Computed values

Cd₂Hg₂STe₃ in P3m1, -1% (0001) biaxial strain
functional: rMS-RPBEl
volume per atom: 33.0 Å^3/atom

Fe₅Al₃ in Im3̄m, +2% (001) biaxial strain
functional: GGA-PBEsol
volume per atom: 11.4 Å^3/atom

ZnAs₂Te in R3m
functional: BEEF-vdW
volume per atom: 26.8 Å^3/atom

NaLi₂Rh₃Se₆ in R3̄
functional: MACE-MPA-0+D3(BJ) (machine-learned potential)
volume per atom: 18.5 Å^3/atom

K2Cd2STeSe in Cm, +1.5% biaxial strain in the (001) plane
functional: r²SCAN
volume per atom: 32.3 Å^3/atom

Cr₃Ni in Pm3̄n
functional: MS-PBEl
volume per atom: 11.0 Å^3/atom

Ag₂CuSnS₄ in I4̄2m
functional: PET-OMat-S (machine-learned potential)
volume per atom: 22.6 Å^3/atom

KIrTe₂ in R3̄m
functional: GGA-PBEsol
volume per atom: 27.4 Å^3/atom

Ba₂CoOsO₆ in Fm3̄m
functional: r²SCAN
remark: not the ground state
volume per atom: 13.1 Å^3/atom

Pb₃Ag₂Zn₂P₄ in P3̄m1
functional: GGA-PBEsol
volume per atom: 21.1 Å^3/atom

Hf₃Zr₆Ti₃Fe₂Se₄ in P31m, P = 3 GPa
functional: r²SCAN+rVV10
volume per atom: 17.8 Å^3/atom

NaAg₂AlH₆ in Fm3̄m
functional: HSE
volume per atom: 10.8 Å^3/atom

HCl in Pnma, P = 6 GPa
functional: r²SCAN+D3(BJ)
volume per atom: 13.3 Å^3/atom
measured: HCl (Cmc21) at ambient pressure: volume = 19.77 Å³/atom (diffraction)

SbS₂ in C2/m
functional: HSE06+D3
volume per atom: 24.2 Å^3/atom

Nb₂MoIrO₈ in Imm2
functional: r²SCAN
volume per atom: 11.4 Å^3/atom

Mo₃Pd₅ in Pmm2
functional: PET-OMat-S (machine-learned potential)
volume per atom: 15.4 Å^3/atom